Calculated properties

We ran DFT-r2SCAN on tetragonal Al7CuRu8 (I4/mmm) (+1.5% biaxial strain parallel to (001), zero out-of-plane strain) and found that its mean nearest-neighbour distance is 2.593 angstrom, its minimum first-shell distance around Al is 2.602 angstrom and its longest Al bond length in the first coordination shell is 2.624 angstrom.
We ran DFT (LDA) on tetragonal rutile vanadium dioxide (-2% strain applied along the [100] axis) and found that its magnetic moment per atom is 0.29 Bohr magnetons per atom.
We ran HSE06@PBE on tetragonal SnHfO4 (P-4m2) and found that its calculated minimum direct energy gap is 3.393 eV.
We ran DFT-PBEsol on a sheet of GaTe and found that its calculated minimum direct energy gap is 1.607 eV.
When trigonal B2NP (P3m1) is calculated with DFT-r2SCAN, the calculated E_gap is 0.69 eV.
We ran DFT-PBEsol on monoclinic GaScO3 (C2/m) and found that its bulk elastic modulus is 154 GPa.
We ran rev-vdW-DF2 on trigonal SnMg2ZnO5 (P3m1) and found that its heat of formation is -2.03 eV per atom.
When monoclinic Se3Cl2 (P2_1/c) (-2.4% strain applied along the [100] axis) is calculated with HSE06@PBE, the calculated minimum direct energy gap is 2.394 eV.
When MgSnN2 (P3m1) is calculated with PBE0, the calculated minimum direct energy gap is 1.335 eV. Measurements on MgSnN2 (alloy, Fm-3m) find a band gap of 2.3 eV.
We ran DFT-PBE on orthorhombic NbZrHf2O8 (C222) and found that its atomic volume is 14.1 Å³/atom.
When orthorhombic AlTlMg2Cl8 (Cmmm) is calculated with DFT-PBEsol, the crystallographic density Dx is 3.028 g/cm^3, the mean nearest-neighbour distance is 2.386 angstrom, the lattice parameter a is 7.865 angstrom, the lattice parameter b is 9.237 angstrom, the cell parameter along the c axis is 8.508 angstrom and the average distance from the Cl site to its first coordination shell is 2.729 angstrom.
When Mo3ReS8 (Pmm2) (+2% biaxial strain in the (010) plane, other dimensions held) is calculated with GFN1-xTB (tight binding) (remark: doubtful: it relaxed to a cell whose proportions differ from the given one's by over 8%), the N(E) within ~0.4 eV of EF is 0.232 states/eV per atom, the strain-induced change in total energy is 7.828 meV atom⁻¹ and the average in-plane stress (tensile positive) is 3.462 GPa.